Computed values

When the Ag-Au-Sn compound AgAuSn2 (P-3m1, no. 164) is calculated with DFT (PBE), the atomic volume is 23.9 Å³/atom. When B1 HfN (under biaxial strain of +2% in the (001) plane) is calculated with DFT (PBEsol), the atomic volume is 11.8 Å³/atom. Measurements on unstrained HfN (Fm-3m) find a volume of 11.53 Å³/atom (diffraction). When LaB6 (lanthanum boride) (Pm-3m, no. 221) (+3% [001] uniaxial strain) is calculated with DFT (r2SCAN), the atomic volume is 10.5 Å³/atom. In the lab, unstrained LaB6 (Pm-3m) shows a volume of 10.26 Å³/atom (diffraction). We ran DFT (PBEsol) on Ti2VCN2 (I4/mmm) and found that its atomic volume is 9.1 Å³/atom.